Simulation summary

compound & space group & case & lab value & functional & remark & result \\
\hline
orthorhombic Li3UO4 & Pmmm & - & - & HSE06 hybrid DFT & - & largest spin moment on one atom 0.843 μB \\
monoclinic MnVSe3 & P21/m & +0.75% (001) biaxial strain & - & HSE12s & - & largest spin moment on one atom 4.245 μB \\
Ag2RuBr6 & R-3 & - & - & r²SCAN+rVV10 & - & largest spin moment on one atom 1.162 μB \\
cubic Nb7Ni & Im-3m & in the V7Ni lattice & - & DFT (PBEsol) & - & largest spin moment on one atom 0.000 μB; Poisson's ratio (Hill average) 0.359; longitudinal speed of sound in a polycrystal 7.650 km/s; transverse speed of sound in a polycrystal 3.589 km/s; elastic Debye temperature 518.2 K \\
rhombohedral SrMnO3 & R-3c & magnetic moments reversed on every other (0001) plane & SrMnO3 (cubic, Pm-3m): ordered moment = 2.6 μB (for Mn, 77 K) & r2SCAN meta-GGA & - & largest spin moment on one atom 2.481 μB \\
Cs2MnF4 & Fmmm & - & - & DFT (PBEsol) & - & largest spin moment on one atom 4.392 μB \\
MoBr4 & C2/m & - & - & HSE06 hybrid DFT & - & largest spin moment on one atom 0.960 μB \\
monoclinic MnS6F2 & C2/m & magnetic moments reversed on every other (010) plane & - & DD-r²SCANH & - & largest spin moment on one atom 4.621 μB \\
β-Mn2V2O7 & C2/m & -1.6% (001) biaxial strain & unstrained Mn2V2O7 (alpha, triclinic, P-1): ordered moment = 5.19 μB (single crystal, for Mn, 4 K, single-crystal neutron diffraction refinement) & r²SCAN+SOC & - & largest spin moment on one atom 4.460 μB; largest orbital moment on one atom, in size 0.002 μB \\
orthorhombic AgNaMnTe2 & F222 & - & - & GAM & - & largest spin moment on one atom 4.182 μB \\
LiNbO3-type TiNiO3 & - & - & TiNiO3 (trigonal, R-3): ordered moment = 2.2 μB (for Ni, 4.2 K) & DFT-LDA & not the ground state; doubtful: the run may have ended in a false, metastable or unconverged electronic or spin state & largest spin moment on one atom 0.000 μB \\
monoclinic KVS2O8 & C2/m & - & - & LDA+U+SOC & - & largest spin moment on one atom 1.867 μB; largest orbital moment on one atom, in size 0.131 μB \\